DFT results

Calculations on MnPdZn in P4/mmm with r2SCAN yield a bulk modulus of 122 GPa.

With r2SCAN+rVV10, we obtain for RuWO4 in Cmm2 a net magnetic moment of 0.00 μB/atom.

Calculations on FrAcPo2 in P6_3/mmc with r2SCAN+rVV10 yield a shear modulus of 12 GPa and a Young's modulus of 32 GPa.

Calculations on BiRuO4 in C2/c with r2SCAN yield a volume of 12.4 Å³/atom.

Calculations on Ba2CoFe2O7 in P-42_1m with r2SCAN+U, by a search for non-collinear orders yield a net moment with spins free to turn of 2.91 μB per formula unit.

Calculations on Mn3AgAsTe2 in Imm2 with r2SCAN+rVV10 yield a volume of 24.4 Å³/atom.

Calculations on HfTi3O5 in P-1 with r2SCAN+U yield a density of 6.24 g/cm³ and an energy above competing phases of 95 meV/atom.

Calculations on Rb4Ge3SiTe6 in P2_1 with r2SCAN+rVV10 yield a volume of 37.0 Å³/atom.

Calculations on MnScO3 in Cc with HSE06 yield a calculated band gap of 2.52 eV.

Calculations on AlF3 in Fd-3m with r2SCAN yield a volume of 14.0 Å³/atom. In experiments on AlF3 (R-3c), the volume is 10.92 Å³/atom (diffraction).

With r2SCAN, we obtain for LiCo2Rh in P4/mmm a volume of 12.0 Å³/atom.

Calculations on Sb2B3N3TeI in P321 with HSE06 yield a calculated least direct gap of 1.23 eV and a calculated band gap with spin-orbit coupling of 0.88 eV.